1. rock-salt SmTe, 4f electrons not frozen in the core: GGA-PBEsol C33 120 GPa, C44 14.4 GPa, C66 14.4 GPa
2. rock-salt YS (Fm-3m): r²SCAN0 C33 245 GPa, C44 22.6 GPa, C66 22.6 GPa [experiment: C44 30 GPa]
3. chalcopyrite ZnSiP₂: vdW-DF2 heat of formation -0.35 eV atom⁻¹ [experiment: formation enthalpy -123.9 kJ/mol]
4. SrCu₂O₂ (I4₁/amd): r²SCAN heat of formation -1.53 eV atom⁻¹
5. LiBO2 (P21/c): r²SCAN volume 9.2 A^3/atom [experiment: volume 9.26 Å³/atom (diffraction)]
6. Y₃Fe₅O₁₂ garnet: PBE+D3 magnetic moment per atom 0.25 μB per atom [experiment: saturation moment per atom 0.2508 μB (garnet, single crystal, 2 K, extraction magnetometry)]
7. Y5Pb3 (P63/mcm): r²SCAN0 heat of formation -0.84 eV atom⁻¹ [experiment: formation enthalpy -535.2 kJ/mol (direct isoperibol calorimetry)]
8. DyVO4 (I41/amd): MS2 aggregate shear modulus 51.1 GPa, isotropic Young's modulus 137 GPa, isotropic Poisson's ratio 0.340, C11 249 GPa, C12 54.9 GPa, C13 95.6 GPa [experiment: C11 242 GPa (tetragonal I4_1/amd, 298 K, Brillouin scattering), C12 50 GPa]
9. orthorhombic ZnSiN2 (Pna21): GGA-PBEsol volume 10.3 A^3/atom
10. CuB₂O₄ (I4̄2d): LDA volume 8.6 A^3/atom [experiment: volume 8.82 Å³/atom (diffraction)]
11. K₂FeGe₃Se₈ (P2₁): PBE+D3 (remark: D3 may have made this false) spin moment per Fe atom 3.06 Bohr magnetons
12. Pb₂(VO)₃(SeO₃)₅ (Pnma): LDA heat of formation -1.60 eV atom⁻¹
13. C11b MoSi₂: HSEsol volume 13.1 A^3/atom [experiment: volume 13.42 Å³/atom (diffraction)]
14. CeB₄ (P4/mbm): r²SCAN+rVV10 spin moment per Ce atom 0.14 Bohr magnetons
15. alpha-Al₂O₃ (R3̄c): r²SCAN heat of formation -3.31 eV atom⁻¹ [experiment: formation enthalpy -1675.3 kJ/mol (α-corundum, 298 K)]
16. wurtzite CdS (P6₃mc): PBE+D3 C33 90.6 GPa, C44 13.6 GPa, C66 14.9 GPa [experiment: C33 91.83 GPa (wurtzite, single crystal, 300 K, adiabatic), C44 14.89 GPa (quoted from Bolef et al.), C66 16.2 GPa (hexagonal, class 6mm)]
17. V₆O₁₃ (C2/m): r²SCAN+U C33 275 GPa, C44 62.1 GPa, C66 54.1 GPa
18. FeSi-type OsSi: r²SCAN-L cell parameter a 4.788 Å [experiment: a = 4.729 Å (cubic FeSi type, 300 K)]
19. trigonal SbI₃: AM05 (remark: it relaxed far from the starting structure) volume 76.2 A^3/atom [experiment: volume 42.20 Å³/atom (diffraction)]
20. orthorhombic BaI₂ (Pnma), based on the r²SCAN-rVV10 crystal structure: RPA heat of formation -2.11 eV atom⁻¹ [experiment: formation enthalpy -144 kcal/mol (PbCl2 type, 298 K)]
21. YAl₂ (Fd3̄m): BLYP heat of formation -0.54 eV atom⁻¹ [experiment: formation enthalpy -151 kJ/mol, or -0.523 eV/atom (298 K)]
22. rock-salt SnTe (Fm-3m): PET-MAD, harmonic, on a structure that the potential relaxed and DFT didn't (remark: too near zero to be told from an imaginary frequency; without LO-TO splitting) top zone-centre optical mode 7 cm-1 [experiment: zone-centre TO phonon 3.2 meV (rock salt, 4 K)]
23. Cr₂(SO₄)₃ (R3̄): revTPSS calculated direct band gap 2.32 eV
24. Cr₃B₄ (Immm): RPBE magnetic moment per atom 0.00 μB per atom